GaCr5Se8 (F-43m, #216) by r²SCAN -> volumetric mass density 5.34 g/cc, E_hull (compound itself excluded from the hull) 6 meV atom⁻¹, energy of cohesion 3.70 eV per atom, Fermi-level density of states 0.05 per eV per atom
Sr4PbO6 (R-3c) by r2SCANh -> average volume per atom 15.9 Å3/atom
scheelite-type AgTcO4 by r²SCAN -> average volume per atom 13.5 Å3/atom; vs measured: volume = 13.84 Å³/atom (100 K, diffraction)
Cu11Mn13O32 (C2/m, #12) by r2SCAN+U -> formation energy per atom -1.50 eV per atom
Ca5Ni3 (C2/m, #12) by r²SCAN -> volumetric mass density 2.95 g/cc, E_hull (compound itself excluded from the hull) 87 meV atom⁻¹, energy of cohesion 3.06 eV per atom, Fermi-level density of states 0.55 per eV per atom
Zn5Se4S (I-4) by HSE -> calculated E_g (direct) 2.58 eV, calculated band gap including spin-orbit coupling 2.46 eV; vs measured: ZnS0.2Se0.8 (P63mc): band gap = 2.84 eV (nanostructure, UV-vis absorption edge)
HgCd2Te3 (Cc, #9) by HSE -> calculated E_g (direct) 0.95 eV, volumetric mass density 6.33 g/cc, E_hull (compound itself excluded from the hull) 3 meV atom⁻¹
Ba3Bi2O6 (I4/mmm), (110) surface by r²SCAN (remark: perhaps lowered by a distortion) -> γ_surf 0.36 J m⁻²